{"compound": "SnZn3O4", "space_group": "P3m1", "method": "PET-OMat-S (machine-learned potential)", "V/N [Å^3/atom]": 13.9}
{"compound": "HfTiN", "space_group": "Cmmm", "method": "PBE", "V/N [Å^3/atom]": 13.9}
{"compound": "CuPt-ordered Ga2AsSb", "space_group": "R3m, rhombohedral", "method": "PET-OMAD-S (machine-learned potential)", "V/N [Å^3/atom]": 25.6}
{"compound": "cubic Ti4C3N", "space_group": "Pm-3m, cubic", "system": "(001) in-plane biaxial strain of +1.6%", "method": "PBE", "V/N [Å^3/atom]": 10.2}
{"compound": "antifluorite Ag2Te", "method": "LDA", "V/N [Å^3/atom]": 23.2, "experiment": "Ag2Te (P21/c): volume 22.56 Å³/atom (297 K, diffraction)"}
{"compound": "SnSi7C4Ge4", "space_group": "P3m1", "system": "at 20 GPa", "method": "SevenNet-0 (machine-learned potential)", "remark": "doubtful: it relaxed to a cell whose proportions differ from the given one's by over 8%", "V/N [Å^3/atom]": 13.0}
{"compound": "spinel In2CdO4", "method": "PET-OMat-S (machine-learned potential)", "V/N [Å^3/atom]": 14.5, "experiment": "volume 13.75 Å³/atom (diffraction)"}
{"compound": "L10 GaMn", "system": "FM spin arrangement", "method": "TPSS", "V/N [Å^3/atom]": 12.9}
{"compound": "α-Sn", "method": "vdW-DF2", "V/N [Å^3/atom]": 41.5, "experiment": "volume 34.19 Å³/atom (diffraction)"}
{"compound": "half-Heusler TiCoSb", "space_group": "F-43m", "system": "-2% biaxial strain in the (111) plane", "method": "PBEsol", "V/N [Å^3/atom]": 16.0}
{"compound": "orthorhombic NbTaNa2O6", "space_group": "Pmm2, orthorhombic", "method": "PBEsol", "V/N [Å^3/atom]": 12.3}
{"compound": "monoclinic Al2GaInSe6", "space_group": "Cm, monoclinic", "method": "PBE", "V/N [Å^3/atom]": 25.9}
{"compound": "K2PtCl6-type TiRb2Cl6", "method": "PET-OMat-S (machine-learned potential)", "V/N [Å^3/atom]": 29.9, "experiment": "volume 27.13 Å³/atom (diffraction)"}
{"compound": "rhombohedral Ti2SrBaO6", "space_group": "R3m, rhombohedral", "system": "(0001) in-plane biaxial strain of +2%", "method": "r²SCAN+D3(BJ)-ATM", "V/N [Å^3/atom]": 12.8}
{"compound": "theta-Al2O3", "space_group": "C2/m, monoclinic", "system": "uniaxially strained by -1% along [001]", "method": "PET-OMAD-S (machine-learned potential)", "V/N [Å^3/atom]": 9.4, "experiment": "unstrained Al2O3 (C2/m): volume 9.37 Å³/atom (diffraction)"}
{"compound": "tetragonal ZrSe2", "space_group": "I4_1/amd, tetragonal", "method": "r²SCAN", "V/N [Å^3/atom]": 27.0}
{"compound": "trigonal Zn3CdS4", "space_group": "P3m1, trigonal", "system": "(10-10) in-plane biaxial strain of +1.5%", "method": "PET-MAD-S 1.6+D3(BJ) (machine-learned potential)", "V/N [Å^3/atom]": 21.0}
{"compound": "4H-SiC", "system": "uniaxially strained by +0.5% along [0001]", "method": "r²SCAN", "V/N [Å^3/atom]": 10.4, "experiment": "unstrained SiC (R3m): volume 10.35 Å³/atom (diffraction)"}
{"compound": "hexagonal HfSTe", "space_group": "P6_3mc, hexagonal", "method": "LDA", "V/N [Å^3/atom]": 24.4}
{"compound": "tetragonal CuKF2", "space_group": "P4/mmm, tetragonal", "method": "PBE+D3(BJ)", "V/N [Å^3/atom]": 15.3}
{"compound": "hexagonal Ti2SiGe", "space_group": "P-6m2, hexagonal", "system": "(0001) in-plane biaxial strain of -2.4%", "method": "optB88-vdW", "V/N [Å^3/atom]": 17.4}
{"compound": "rhombohedral Ti2CSi", "space_group": "R-3m, rhombohedral", "system": "(10-10) in-plane biaxial strain of +1.5%", "method": "PBE", "V/N [Å^3/atom]": 13.4}
{"compound": "orthorhombic Ti2SnPb3O9", "space_group": "Cmmm, orthorhombic", "system": "at p = 4.5 GPa", "method": "r²SCAN", "V/N [Å^3/atom]": 12.4}
{"compound": "hexagonal InNi2", "space_group": "P6_3/mmc, hexagonal", "method": "PET-OMat-S (machine-learned potential)", "V/N [Å^3/atom]": 14.0, "experiment": "volume 13.56 Å³/atom (diffraction)"}
{"compound": "HfSn3Se8", "space_group": "Cmmm", "system": "at 2 GPa", "method": "PBEsol", "V/N [Å^3/atom]": 24.4}
{"compound": "YAlGa", "space_group": "Cmcm", "method": "PBEsol", "V/N [Å^3/atom]": 20.3}
{"compound": "Heusler TiRu2Al", "space_group": "Fm-3m", "method": "PBEsol", "V/N [Å^3/atom]": 13.7}
{"compound": "Ga4Al2P3Sb3", "space_group": "P-4m2", "system": "P-4m2 order with 44% unlike pairs", "method": "LDA", "V/N [Å^3/atom]": 23.7}
{"compound": "trigonal GeMoCSn", "space_group": "P3m1, trigonal", "method": "PBEsol", "V/N [Å^3/atom]": 18.0}
{"compound": "tetragonal MnCuSb", "space_group": "I-4m2, tetragonal", "method": "MACE-MPA-0 (machine-learned potential)", "V/N [Å^3/atom]": 19.0}
{"compound": "hexagonal La5Sb3", "space_group": "P6_3/mcm, hexagonal", "method": "PBE", "V/N [Å^3/atom]": 33.0}
{"compound": "TiSnS2Se2", "space_group": "P2/m", "system": "-2% biaxial strain in the (100) plane", "method": "PBE+D3(BJ)", "V/N [Å^3/atom]": 21.6}